CdSnHg2Se4 in Pmmm, -4.5% biaxial strain in the (001) plane by vdW-DF-cx (remark: doubtful: the k-mesh, or the interpolation on it, may be too coarse) -> DOS near EF (about ±0.2 eV) 0.193 states/eV per atom
monoclinic Ag2CO3 in C2/c, no. 15, cell parameters taken from K2CO3 by r2SCAN+D3(BJ) -> effective mass of electrons 0.59 m_0
rhombohedral ordered EuGa0.5Al1.5 in R-3m, no. 166, -2.25% equibiaxial strain in (0001) by GGA-PBE -> net magnetization 2.32 μB/atom
monoclinic CoGeNiSi in P2_1, no. 4, -0.5% equibiaxial strain in (100) by GGA-PBE -> cell volume per atom 11.9 A^3/atom
InGa2P3 in C222 by r²SCAN (remark: without LO-TO splitting) -> highest optical phonon frequency at Γ 375 cm⁻¹
monoclinic AlN6Sc5 in C2/m, no. 12, -1% equibiaxial strain in (001) by SevenNet-0 (machine-learned potential) -> cell volume per atom 10.9 A^3/atom
trigonal C9Si3Sn4 in P3m1, no. 156 by GGA-PBE -> DOS near EF (about ±0.4 eV) 0.165 states/eV per atom
monoclinic Ga3N6Sc2Y in Cm, no. 8 by GGA-PBE -> directional harmonic mean hole mass ⟨1/mh*⟩⁻¹ 0.470 m_0
monoclinic AlGa2In3P6 in Cm, no. 8 by PET-MAD-S 1.6 (machine-learned potential) -> Debye temperature from elastic constants 356.2 K
orthorhombic MoTi in Cmmm, no. 65, uniaxially strained by +0.5% along [010] by GGA-PBE -> DOS near EF (about ±0.2 eV) 1.204 states/eV per atom, mean Fermi velocity ⟨vF⟩ 4.403 10⁵ m/s, elastic strain energy 0.114 meV/atom, uniaxial stress σ (positive in tension) 0.765 GPa
trigonal ordered In0.25Al0.75N in P3m1, no. 156, -1% equibiaxial strain in (0001) by MACE-MPA-0 (machine-learned potential) -> elastic strain energy 2.816 meV/atom, average in-plane stress (σxx + σyy)/2 (tensile > 0) -3.833 GPa
monoclinic Bi2MgO6Sn in Cm, no. 8 by DFT-LDA -> effective mass of electrons 0.69 m_0
WSiC2 in P3m1, +1.5% biaxial strain in the (0001) plane by PBEsol+SOC -> DOS near EF (about ±0.2 eV) 0.254 states/eV per atom, mean Fermi velocity ⟨vF⟩ 4.566 10⁵ m/s
antiperovskite Ca3OSn by r²SCAN (remark: without LO-TO splitting) -> highest optical phonon frequency at Γ 304 cm⁻¹
Mg2Pb2Se3Te in P3m1 by GGA-PBE -> effective mass of electrons 0.67 m_0
MoRu in P-6m2, at 7.5 GPa by vdW-DF-cx -> lowest Γ-point phonon frequency excluding acoustic modes (imaginary reported as negative) 141.9 cm⁻¹
tetragonal IMgScSe2 in I-4m2, no. 119, at 1.5 GPa by GGA-PBEsol -> cell volume per atom 27.9 A^3/atom
tetragonal AlAs3In2 in I-4m2, no. 119 by HSE06@PBE -> computed electronic band gap 0.94 eV
monoclinic HfO4Si in P2, no. 3, uniaxially strained by -2.25% along [010] by r²SCAN -> length of lattice vector a 5.758 Å, lattice parameter b 6.017 Å, unit-cell edge length c 9.547 Å, crystallographic density Dx 4.077 g/cm^3, average nearest-neighbour interatomic distance 1.700 Å, shortest Si–X distance (X in the first shell) 1.614 Å; vs experiment: unstrained HfO4Si (hafnon, zircon type, I41/amd): density = 7 g/cm³
tetragonal Co2FePd in I4/mmm, no. 139, +2.4% equibiaxial strain in (001) by r²SCAN -> cell volume per atom 12.5 A^3/atom
α-Li3Sb, cell parameters taken from Li3Bi by GGA-PBEsol -> lowest Γ-point phonon frequency excluding acoustic modes (imaginary reported as negative) 51.24 cm⁻¹, average high-frequency dielectric constant 8.357, directionally averaged long-wavelength refractive index 2.891
monoclinic ordered InTe0.5S0.5 in P2/m, no. 10 by GGA-PBE -> total-energy difference E − E(ordered Pmn21) 9.146 meV/atom
B3AlN2P2 in P3m1 by GGA-PBEsol -> crystallographic density Dx 3.071 g/cm^3, average nearest-neighbour interatomic distance 1.731 Å, length of lattice vector a 3.025 Å, unit-cell edge length c 10.19 Å, first-shell ⟨d⟩ at the B site 1.725 Å
β-brass (CuZn) by r²SCAN -> cell volume per atom 12.4 A^3/atom; vs experiment: volume = 12.77 Å³/atom (diffraction)